DFT results

ordered Hf₀.₇₅Zr₀.₂₅O₂ (space group P2/m), neutral interstitial Li, 24-atom supercell, elemental reference states | PET-OMat-S (machine-learned potential) | defect formation energy -0.45 eV
Li₅Al₄(112̄0) slab (space group P3̄m1), 8.9 Å thick layer | DFT (r2SCAN) | work function Φ 3.98 eV
NaLi2Bi3S6 (space group C2/m) | DFT (PBE) | direction-averaged optical dielectric constant 9.072 | long-wavelength refractive index n∞ averaged over polarisation directions 3.012
Ir₄Pd₄Ge₃Si₅ (space group Pm) | DFT (PBEsol) | mean density of states in a window of roughly ±0.4 eV centred on EF 0.259 states/eV per atom
LuAgV₄O₁₂ (space group P1̄), neutral vanadium self-interstitial, 36-atom supercell, elemental reference states | DFT (PBEsol) | defect formation energy -0.19 eV
Al₃Sb₂P(100) slab (space group I4̄m2), 8.5 Å thick layer | DFT (PBE) | ionization energy 4.83 eV
In₂GaAlP₄(010) slab (space group Cm), 6.0 Å thick layer | DFT (PBEsol) | γ_surf 0.73 J m⁻²
YSc3In2N6 (space group Pmmm) | DFT (PBEsol) | harmonic average of the effective mass of holes over crystal directions 0.494 m0 | VRH shear modulus G 119.9 GPa | E_Hill 297.6 GPa | highest Gamma-point phonon wavenumber of the calculated cell 617.1 cm-1 | alloy formation enthalpy from the Pmmm parent compounds Sc₂InN₃ and Y₂InN₃ 29.74 meV per atom | Poisson's ratio νH in the Hill approximation 0.241
TaFeSb (space group I4̄m2), (001) biaxial strain ε∥ = -0.5%, ordered-cell indexing | TPSS | computed largest energy gap near the Fermi level 0.883 eV | computed gap between the highest occupied and lowest unoccupied levels 0.883 eV; vs measured: unstrained TaFeSb (F-43m): band gap 0.53 eV (room-temperature FTIR reflectance)
PbSnSSe (space group R3m), (11-20) surface, 8.4 Å film | WC | electron affinity χ 3.49 eV
rhombohedral ZIS | hybrid DFT (HSE06) | computed band gap 1.19 eV; vs measured: band gap 2.86 eV (single crystal, optical absorption at room temperature)
CoNiSi₂ (space group Pmmm), Al substituting for Co, -3.6% biaxial strain in the (100) plane, 1/8 doping | DFT (PBEsol) | unit-cell parameter a 2.673 Å | b 3.075 Å | c-axis lattice parameter 5.345 Å | mean distance between the dopant and its 14 nearest neighbours 2.643 Å | relative change in mean atomic volume 3.574 %
D022 tantalum trialuminide | DFT (PBE) | mean density of states in a window of roughly ±0.4 eV centred on EF 0.198 states/eV per atom
ordered In₀.₅Ga₀.₅Se (space group R3m), sheet, N = 4 layers | r2SCAN+D3(BJ) | energy of cleavage 0.28 J m⁻²
BAs (boron arsenide) (space group P6₃/mmc), sheet, N = 3 layers | optB88-vdW | ionization energy 5.15 eV
willemite-II silicon nitride, neutral Si vacancy, 28-atom supercell, N-rich conditions | PBE+D4 | defect formation energy 7.99 eV